DFT results

* LiAlSe2 (I-42d, tetragonal): LDA computed direct band gap 2.814 eV; vs measured: LiAlSe2 (Pna21): band gap = 3.6 eV (powder, optical band gap)
* Ag2Al2Se2TeS (P1, triclinic), under 6 GPa pressure: CAM-B3LYP computed direct band gap 5.143 eV
* Rb2P2SO5 (Imm2, orthorhombic), lattice fixed to that of Cs2P2SO5: HSE06 computed direct band gap 5.359 eV
* TiSi3C4 (Amm2, orthorhombic), +2.25% [010] uniaxial strain, lateral dimensions fixed: HSE06 computed direct band gap 2.442 eV
* BPO4 (F-43m): HSE06 computed direct band gap 7.765 eV
* RbICl2 (P63/mmc, hexagonal): HSE06 computed direct band gap 3.435 eV
* BeCdGe2P4 (I-4, tetragonal): GGA-PBEsol computed direct band gap 1.159 eV
* LiY2AuO2Te2 (P-4m2), +2.4% uniaxial strain along [100], other dimensions held: HISS computed direct band gap 2.276 eV, strain energy 5.086 meV/atom, axial stress under uniaxial loading (tensile positive) 3.371 GPa
* MgCdSi2P4 (I-4, tetragonal): HISS computed direct band gap 2.386 eV, hole eff. mass (directional harmonic avg.) 0.372 m_e, isotropic shear modulus μ (Hill approximation) 44.52 GPa, Hill-averaged Young's modulus 114.2 GPa, C11 137.4 GPa, C12 61.32 GPa
* BaSr5Si2O10 (Fmm2, orthorhombic), -1.2% biaxial strain parallel to (001): SOGGA11 computed direct band gap 4.406 eV
* ordered Hf0.5Zr0.5S2 (P2/m, monoclinic), -0.8% biaxial strain parallel to (001): r²SCANh computed direct band gap 1.873 eV
* GeSiC2 (P-4m2), +1% biaxial strain in the (001) plane: RS-DDH computed direct band gap 2.624 eV